crystal, space group, system, measured, functional, remark, result
corundum vanadium trioxide, "R3̄c, No. 167", "Hf_V defect, dopant: Hf, 12.5%", -, PBEsol, -, density of states within about 0.4 eV of the Fermi level 0.608 states/eV per atom; spin polarisation near the Fermi level 42.41 %; net spin moment of the cell 8.158 μB; largest spin moment on one atom 1.588 μB
palladium nickel silicide (PdNiSi₂), "Pmn2₁, No. 31", "(010) surface, 16.1-Å-thick slab", -, r²SCAN, -, work function 4.88 eV
cesium rubidium hydride (CsRb₃H₄), "Pm3̄m, No. 221", -, -, PBE, -, mean electronic relative permittivity 2.933; long-wavelength refractive index (mean over directions) 1.713; birefringence (extraordinary less ordinary index) 0.000
CrFe2Al, Fm-3m, -, -, PBEsol, -, volume 11.0 Å³/atom
gallium aluminum oxide (GaAlO₃), "R3̄, No. 148", -, "GaAlO3 (alloy, R-3c): band gap = 6.45 eV (film, XPS energy-loss onset)", PBE0@PBE, -, calculated smallest direct gap 6.356 eV
zirconium tantalum sulfide (ZrTaS₄), "P2/m, No. 10", -, -, PBE+D3(BJ), -, density of states within about 0.2 eV of the Fermi level 0.341 states/eV per atom
W3MoGe2Si6, Imm2, -, -, PBE, -, density of states within about 0.4 eV of the Fermi level 0.166 states/eV per atom
La₃Al₁₁ intermetallic, "C2/m, No. 12", "V_Al[0] defect (10-fold site), 28-atom cell, Al-rich growth conditions", -, r²SCAN, -, formation energy 1.06 eV
W3Ag2, Fmmm, "(010) surface, 4.4 Å film", -, PBEsol, -, calculated band gap 0.00 eV
hafnium molybdenum phosphide (HfMoP), "P6̄2m, No. 189", "(101̄0) surface, 6.0-Å-thick slab", -, PBE, doubtful, density of states within about 0.2 eV of the Fermi level 0.645 states/eV per atom
tungsten molybdenum telluride (WMoTe₄), -, ultrathin sheet, -, PBEsol, -, formation energy -0.17 eV/atom
hcp Co, P63/mmc, "(10-10) surface, 10.8 Å film", -, PBE, -, density of states within about 0.2 eV of the Fermi level 0.945 states/eV per atom; spin polarisation near the Fermi level -68.61 %; largest spin moment on one atom 1.845 μB
Ga3BP4, P-43m, -, -, PBEsol, -, electron effective mass 0.28 m_e
zirconium orthogermanate (ZrGeO₄), "Cmmm, No. 65", -, -, HSE06@PBE, -, calculated band gap 3.33 eV
cadmium mercury telluride (CdHgTe₂), "P3m1, No. 156", "(112̄0) surface, 6.9-Å-thick slab", -, PBEsol, -, ionization potential 5.32 eV
ε-indium(II) selenide, -, "ultrathin sheet, 2-layer-thick film", "InSe (layered, R3m): electron affinity = 4.45 eV (few layers)", PBEsol+D3(BJ), -, electron affinity 4.67 eV
Al₄P₃As, "Cm, No. 8", -, -, PBEsol, -, lowest optical phonon at the zone centre (negative if imaginary) 86.14 cm⁻¹; mean electronic relative permittivity 8.628
cesium nickel trichloride (CsNiCl₃), "P6₃/mmc, No. 194", -, -, r²SCAN, -, magnetic moment 0.40 μB/atom
InAlP2, P3m1, -, "Al0.5In0.5P (alloy, F-43m): smallest direct gap = 2.61 eV (film, 6e+17 carriers per cm³, p-type cladding layer in laser structure, photoreflectance)", HSE06@PBE, -, calculated smallest direct gap 2.421 eV
CdHgZn₂SeS₃, "Pm, No. 6", -, -, MACE-MPA-0+D3(BJ) (machine-learned potential), -, shear modulus (Hill average) 19.45 GPa; Young's modulus (Hill average) 52.74 GPa; highest zone-centre vibration of the computed cell 308.0 cm⁻¹; energy of mixing from CdHgZn2S4 and CdHgZn2Se4 in the Pm structure 18.27 meV/atom
BiSc3Se2TeS3, -, sheet, -, PBE+SOC, doubtful, electron affinity 5.10 eV
graphite (carbon), "P6₃/mmc, No. 194", "ultrathin sheet, 1-layer", "C (graphene, P63/mmc): work function = 4.5 eV (monolayer, UPS)", PBEsol, doubtful, work function 4.34 eV
yttrium thallium bromide (YTlBr₄), "Cmmm, No. 65", "(010) surface, 15.7-Å-thick slab", -, PET-MAD-S 1.6 (machine-learned potential), -, surface energy 0.04 J/m2
tin(II) sulfide (SnS), "Pnma, No. 62", "(110) surface, 7.5-Å-thick slab", -, PET-OMAD-S (machine-learned potential), -, surface energy 0.37 J/m2
Pb₆SSe₃Te₂, "Pm, No. 6", -, -, PBEsol, -, lattice constant a 7.569 Å; lattice constant b 4.365 Å; lattice constant c 10.69 Å
wurtzite GaP, P63mc, "Cd substituting for Ga, 12.5% Cd", -, PBEsol, -, lattice constant a 3.847 Å; lattice constant c 6.405 Å; mean distance from the doped site to its 4 nearest neighbours 2.477 Å; change in volume per atom 2.416 %
tantalum tetratelluride (TaTe₄), "P4/mcc, No. 124", "(100) surface, 13.3-Å-thick slab", -, PET-MAD-S 1.6 (machine-learned potential), -, surface energy 0.05 J/m2
In3Al3N4P2, P3m1, "neutral In-on-Al antisite (next to 3 N and 1 P), 36-atom cell", -, r²SCAN, -, mean outward shift of the defect site's first shell of neighbours 0.242 Å; largest shift of a host atom 0.257 Å
RuNi intermetallic, "P4/mmm, No. 123", "(110) surface, 10.9-Å-thick slab", -, r²SCAN, -, mean distance to the nearest neighbour 2.516 Å; distance between the film's outermost nuclei 8.998 Å; shortest distance between two atoms 2.474 Å
tetragonal iron monotelluride, "P4/nmm, No. 129", "ultrathin sheet, 1-layer", -, LDA, doubtful, density of states within about 0.2 eV of the Fermi level 0.724 states/eV per atom; spin polarisation near the Fermi level -19.77 %
cesium iron selenide (CsFeSe₂), "Immm, No. 71", "V_Cs[0] defect, supercell size: 32 atoms", -, LDA, "doubtful: the average over energy may be far from the value at the Fermi level itself, and can even change the other way", spin polarisation near the Fermi level 25.19 %
Cs2SiF6, Fm-3m, "(110) surface, 9.4 Å film", -, PBE, -, ionization potential 7.61 eV